Compound & Symmetry & System & Functional & Remark & Result & experiment \\
\hline
Ni$_{3}$TeO$_{6}$ & R3 & - & HSE06 & not the ground state & calculated E$_{gap}$ 2.42 eV & optical gap = 2.6 eV (roughly, the onset of strong interband transitions, at 4.2 and 300 K, from optical transmittance, on a single crystal) \\
ordered CsBaCl$_{2.5}$Br$_{0.5}$ & Cmmm & lattice parameters set to Cs$_{2}$Pb$_{2}$Cl$_{5}$Br values & LDA & - & calculated lowest direct bandgap 4.379 eV & - \\
Fe$_{6}$PtAu & P4/mmm & uniaxially strained by +1.5% along [110] & PBEsol & - & mean transverse strain ε$_{trans}$ -0.523 % & - \\
Ca2OCl2 & Cmmm & - & LDA & doubtful & hole eff. mass (directional harmonic avg.) 1.245 m0 & - \\